DFT results

We ran DFT-r2SCAN on delafossite ScCuO2 [R-3m] (+1.5% biaxial strain in the (11-20) plane) and found that its cell volume per atom is 13.1 Å³ per atom. Measurements on unstrained ScCuO2 (R-3m) find a volume of 12.75 Å³/atom (diffraction).

We ran SCAN+rVV10 on In5N2PAs2 [Imm2] and found that its D(E) averaged from about 0.2 eV below to about 0.2 eV above EF is 0.027 states/eV per atom.

When Co2In [P63/mmc] is calculated with DFT-r2SCAN, the theoretical density is 8.935 g/cm3, the mean NN distance is 2.554 angstrom, the lattice constant a is 4.374 angstrom, the unit-cell edge length c is 5.219 angstrom and the In-site bond length averaged over the 11 nearest neighbours is 2.714 angstrom.

When the Rh-Au-Cu compound RhAu3Cu4 [I4/mmm] is calculated with DFT-HSE06, the cell volume per atom is 14.2 Å³ per atom.